Simulation summary

PdNiSi2 (P21/m) by GGA-PBE → atomic volume 13.7 Å^3/atom
Mg3Ir intermetallic (P63/mmc, no. 194) by PET-MAD-S 1.6 (machine-learned potential) → atomic volume 18.4 Å^3/atom [measured: volume = 18.43 Å³/atom (diffraction)]
Mg2GeO4 (P-3m1) by r²SCAN → atomic volume 11.0 Å^3/atom [measured: Mg2GeO4 (Fd-3m): volume = 10.01 Å³/atom (diffraction)]
Al4 C2 Ge1 (R3m, no. 160), at 3 GPa by r²SCAN → atomic volume 13.9 Å^3/atom
B1 PbSe, under biaxial strain of +1.6% in the (001) plane by PW91 → atomic volume 30.8 Å^3/atom [measured: unstrained PbSe (Fm-3m): volume = 28.45 Å³/atom (120 K, diffraction)]
Co6ZrSiGe5 (P-6m2), +1% uniaxial strain along [1-100] by PET-OMat-S (machine-learned potential) → atomic volume 13.1 Å^3/atom
ZnMn (Pm-3m) by GGA-PBEsol → atomic volume 12.7 Å^3/atom [measured: volume = 14.47 Å³/atom (diffraction)]
PbSnSe2 (Pmm2) by GGA-PBEsol → atomic volume 27.5 Å^3/atom
lanthanum bismuth aluminum oxide (La2BiAl3O9) (P-3m1, no. 164) by r²SCAN → atomic volume 10.8 Å^3/atom
C5 Si1 (P3m1, no. 156) by GGA-PBEsol → atomic volume 7.2 Å^3/atom
indium bismuth sulfide (InBiS2) (P3m1, no. 156), at 6 GPa by PET-OMAD-S (machine-learned potential) → atomic volume 23.4 Å^3/atom
titanium molybdenum nitride (TiMoN) (Cmmm, no. 65) by PET-OMat-S (machine-learned potential) → atomic volume 12.3 Å^3/atom
La3TiO6 (P-62m) by r²SCAN → atomic volume 20.2 Å^3/atom
Sr2RuSnO6 (I4/m) by GGA-PBEsol → atomic volume 12.6 Å^3/atom
Ag2PdBr4 (P4/mmm) by GGA-PBE → atomic volume 27.3 Å^3/atom
zirconium titanium sulfide (Zr3TiS8) (Pmm2, no. 25) by GGA-PBEsol → atomic volume 23.0 Å^3/atom
Heusler MnNi2Ge (Fm-3m, no. 225), [001] axis strained uniaxially by -1.5% by GGA-PBEsol → atomic volume 11.7 Å^3/atom
N2 O3 Zr3 (Cmcm, no. 63) by GGA-PBE → atomic volume 14.5 Å^3/atom
CuPt-ordered InGaP2 (R3m) by WC → atomic volume 23.1 Å^3/atom
hafnium titanium oxide (HfTiO4) (P4/nbm, no. 125) by r²SCAN → atomic volume 10.3 Å^3/atom
IrMoO5 (Amm2) by GGA-PBEsol → atomic volume 12.9 Å^3/atom
SiGe (P3m1) by MACE-MPA-0 (machine-learned potential) → atomic volume 21.8 Å^3/atom
Ba1 Ca1 Hf1 O6 Zr1 (I-4, no. 82) by MACE-MPA-0 (machine-learned potential) → atomic volume 14.2 Å^3/atom
Sn3Bi2 intermetallic (Pn-3m, no. 224) by PET-MAD-S 1.6 (machine-learned potential) → atomic volume 38.4 Å^3/atom
Gd1 La1 O2 Se1 (P3m1, no. 156) by GGA-PBE → atomic volume 19.6 Å^3/atom
Ge1 Mo1 Si3 W1 (Cm, no. 8) by GGA-PBEsol → atomic volume 13.7 Å^3/atom
Si4C3Ge (Pmm2), at 6 GPa by DFT-LDA → atomic volume 12.5 Å^3/atom
P2 Pb1 Si1 (P3m1, no. 156), at 2 GPa by DFT-LDA → atomic volume 23.8 Å^3/atom
trigonal Te by DFT-LDA → atomic volume 30.9 Å^3/atom [measured: volume = 34.00 Å³/atom (diffraction)]
scandium aluminum oxide (ScAlO3) (R32, no. 155), under biaxial strain of -2% in the (0001) plane by rigid-ion Morse (force field) → atomic volume 9.9 Å^3/atom [measured: unstrained ScAlO3 (Pnma): volume = 9.30 Å³/atom (293 K, diffraction)]
cobalt zinc oxide (CoZn5O6) (P3m1, no. 156), under biaxial strain of +1% in the (0001) plane by SevenNet-l3i5 (machine-learned potential) → atomic volume 12.5 Å^3/atom
FeCoNi intermetallic (Amm2, no. 38), under biaxial strain of -1.5% in the (001) plane by GGA-PBEsol → atomic volume 10.5 Å^3/atom